Task: estimate the HSE06@PBE result for BiAgKCsBr₆ in F4̄3m (+1.5% biaxial strain in the (110) plane).
Answer: calculated band-gap energy 2.00 eV

Task: estimate the PBEsol result for Ba2SeS in P4/mmm (+3.6% biaxial strain in the (001) plane, other dimensions held).
Answer: calculated band-gap energy 1.90 eV

Task: estimate the HSE06 result for NbZrAlN3 in I4mm (on the lattice of NbZrCrN3).
Answer: calculated band-gap energy 0.00 eV

Task: estimate the GW (G0W0 from PBE) result for Al₂GaInN₄ in I4̄ (+2.4% uniaxial strain along [100]).
Answer: calculated band-gap energy 3.38 eV

Task: estimate the PBE result for Co₂Ir in P3̄m1 (+2.4% uniaxial strain along [0001]) (remark: not the ground state).
Answer: calculated band-gap energy 0.00 eV

Q: What does HSE06@PBE give for HfAl₂CaO₆ in P4/mmm?
A: The calculated band-gap energy is 4.00 eV.

Q: What does PBEsol give for AlYSc₂Sb₄ in Pmmm (at 5 GPa)?
A: The calculated band-gap energy is 0.00 eV.

Task: estimate the AM05 result for rock-salt rubidium hydride.
Answer: calculated band-gap energy 2.84 eV
Experimentally, it has a band gap of 4.91 eV (powder, optical transmission).

Q: What does HSE06 give for elpasolite cesium silver bismuth bromide?
A: The calculated band-gap energy is 2.05 eV.
In experiments on it, the band gap is 2.19 eV (double perovskite).

Q: What does HSE06 give for 3C-silicon carbide (-0.75% uniaxial strain along [110])?
A: The calculated band-gap energy is 2.27 eV.
Measurements on unstrained SiC (3C, F-43m) find a band gap of 2.3 eV (indirect).

Task: estimate the LDA result for ZnMnTe₂ in Cm.
Answer: calculated band-gap energy 0.98 eV
Experimentally, ZnMnTe2 (alloy, F-43m) has an optical gap of 2.0 eV (UV-vis-NIR absorption edge).

Q: What does PBEsol0 give for CuAsCl₄ in C2/m?
A: The calculated band-gap energy is 2.42 eV.

Task: estimate the PBE0@PBE result for baddeleyite (zirconia) (+0.8% biaxial strain in the (010) plane).
Answer: calculated band-gap energy 6.36 eV
As measured, unstrained ZrO2 (P21/c) has a band gap of 5.5 eV.

Task: estimate the LDA result for BiSb₃SeTe₅ in R3m (-0.75% uniaxial strain along [001]) (remark: doubtful: the gap is so narrow that the bands may be crossed or inverted).
Answer: calculated band-gap energy 0.11 eV

Task: estimate the PBEsol result for Ag2InGaSe4 in I-4 (+1.2% biaxial strain in the (110) plane) (remark: doubtful: the gap is so narrow that the bands may be crossed or inverted).
Answer: calculated band-gap energy 0.05 eV
Experimentally, unstrained AgGa0.5In0.5Se2 (alloy, I-42d) has a band gap of 1.4 eV (optical transmission edge).

Q: What does GW (G0W0 from PBE) give for AlGa₂PAs₂ in I4̄m2?
A: The calculated band-gap energy is 1.96 eV.